Compound & Symmetry & System & Theory & Remark & Highest zone-center phonon frequency [cm⁻¹] & lab value \\
\hline
MgSnZn2O4 & Pmm2 & - & rVV10 & without LO-TO splitting & 556 & - \\
Sn8Cu2PdIn & No. 139 & - & MACE-MPA-0 (machine-learned potential) & without LO-TO splitting & 133 & - \\
RhKSe2 & No. 166 & - & PET-OMAD-S (machine-learned potential) & without LO-TO splitting & 228 & - \\
Sr3PBr3 & No. 221 & in the unit cell of Ca3PBr3 & DFT (r2SCAN) & without LO-TO splitting & 253 & - \\
Ag3CuNi & No. 8 & - & DFT-PBEsol & without LO-TO splitting & 205 & - \\
TaAs & No. 109 & - & PET-OMAD-S (machine-learned potential) & without LO-TO splitting & 264 & highest zone-centre phonon 260.9 cm⁻¹ (non-centrosymmetric body-centred tetragonal, single crystal, 300 K, polarized Raman scattering) \\
TaKO3 & No. 221 & ε_[110] = +0.5%, uniaxial & DFT (r2SCAN) & without LO-TO splitting & 534 & unstrained TaKO3 (Pm-3m): highest zone-centre phonon 543 cm⁻¹ (powder, 300 K, infrared reflectivity) \\
Sn2ScLiO6 & No. 146 & ε_[0001] = +2.4%, uniaxial & DFT (r2SCAN) & without LO-TO splitting & 691 & - \\
In5AuBa & No. 123 & - & hybrid DFT (HSE06) & without LO-TO splitting & 140 & - \\
HgCd2SeTe2 & No. 8 & - & MACE-MPA-0 (machine-learned potential) & without LO-TO splitting & 157 & - \\
Ni2VTiSi4 & No. 123 & - & PET-OMat-S (machine-learned potential) & without LO-TO splitting & 383 & - \\
Ti3Ru2CoAl3 & P-62m & - & MACE-MPA-0 (machine-learned potential) & without LO-TO splitting & 305 & - \\
HgLiCsF6 & No. 149 & - & hybrid DFT (HSE06) & without LO-TO splitting & 465 & - \\
Ga5FeHf & No. 123 & -3.6% axial strain along [100] at fixed cross-section & hybrid DFT (HSE06) & without LO-TO splitting & 343 & - \\
SnPb2Br6 & No. 166 & 1 GPa & r2SCAN+rVV10 & without LO-TO splitting & 166 & - \\
WTa3 & No. 225 & in the unit cell of V3W & PET-OMat-S (machine-learned potential) & without LO-TO splitting & 256 & - \\